First-principles data

compound; symmetry; functional; result; measured
zincite (zinc oxide); -; r2SCAN; "fixed-lattice el-ph contribution to dE_g/dT at room temperature -0.38 meV/K; electron-phonon zero-point renormalization of the band gap (fixed lattice) -217 meV; explicit electron-phonon contribution to the E_g shift at room temperature (zero-point plus thermal) -287 meV"; -
Sr3SiO; Pnma; r2SCAN; "bandgap temperature coefficient dE_g/dT at room temperature 0.13 meV/K; zero-point renormalization of the band gap -23 meV; vibrational correction to the energy gap at room temperature including zero-point motion 17 meV; change in band gap from 0 to 300 K 40 meV; ⟨ε_∞⟩ 11.40"; -
gallium antimonide-I; -; r2SCAN; "bandgap temperature coefficient dE_g/dT at room temperature -0.33 meV/K; zero-point renormalization of the band gap -45 meV; vibrational correction to the energy gap at room temperature including zero-point motion -114 meV; change in band gap from 0 to 300 K -69 meV; ⟨ε_∞⟩ 15.20"; electronic permittivity 14.44 (300 K, reflectance and oscillator fit)
LiAlP2S6; C2/c; r2SCAN; "fixed-lattice el-ph contribution to dE_g/dT at room temperature -0.63 meV/K; electron-phonon zero-point renormalization of the band gap (fixed lattice) -246 meV; explicit electron-phonon contribution to the E_g shift at room temperature (zero-point plus thermal) -351 meV"; -
6H-ZnS; P63mc; r2SCAN; "bandgap temperature coefficient dE_g/dT at room temperature -0.50 meV/K; zero-point renormalization of the band gap -131 meV; vibrational correction to the energy gap at room temperature including zero-point motion -227 meV; change in band gap from 0 to 300 K -96 meV; ⟨ε_∞⟩ 5.40"; ZnS (F-43m): electronic permittivity 5.13
chalcopyrite silver aluminum telluride; -; r2SCAN; "bandgap temperature coefficient dE_g/dT at room temperature -0.32 meV/K; zero-point renormalization of the band gap -59 meV; vibrational correction to the energy gap at room temperature including zero-point motion -123 meV; change in band gap from 0 to 300 K -64 meV; ⟨ε_∞⟩ 7.60"; -
luzonite Ga3AlAs4; P-43m; r2SCAN; "thermal-expansion term (dE_g/dT)_TE at room temperature -0.12 meV/K; implicit (lattice dilation) part of the zero-point bandgap correction -31 meV; implicit (lattice dilation) shift of E_g at room temperature from its static-lattice value -48 meV"; -
ordered Ge₀.₇₅Si₀.₂₅O₂; P3₂21; r2SCAN; "thermal-expansion term (dE_g/dT)_TE at room temperature -0.07 meV/K; implicit (lattice dilation) part of the zero-point bandgap correction -18 meV; implicit (lattice dilation) shift of E_g at room temperature from its static-lattice value -29 meV"; -
beta-barium orthotitanate; -; r2SCAN; "bandgap temperature coefficient dE_g/dT at room temperature -1.37 meV/K; zero-point renormalization of the band gap -520 meV; vibrational correction to the energy gap at room temperature including zero-point motion -777 meV; change in band gap from 0 to 300 K -257 meV; ⟨ε_∞⟩ 3.60"; -
ilmenite-type CuO₃V; R3̄; r2SCAN; "fixed-lattice el-ph contribution to dE_g/dT at room temperature -0.31 meV/K; electron-phonon zero-point renormalization of the band gap (fixed lattice) -127 meV; explicit electron-phonon contribution to the E_g shift at room temperature (zero-point plus thermal) -179 meV"; -
Mg2GaO2(BO3); Pbam; r2SCAN; "bandgap temperature coefficient dE_g/dT at room temperature -0.95 meV/K; zero-point renormalization of the band gap -739 meV; vibrational correction to the energy gap at room temperature including zero-point motion -878 meV; change in band gap from 0 to 300 K -139 meV; ⟨ε_∞⟩ 3.10"; -
N₂SrZr; R3̄m; r2SCAN; "fixed-lattice el-ph contribution to dE_g/dT at room temperature 0.72 meV/K; electron-phonon zero-point renormalization of the band gap (fixed lattice) -76 meV; explicit electron-phonon contribution to the E_g shift at room temperature (zero-point plus thermal) 112 meV"; -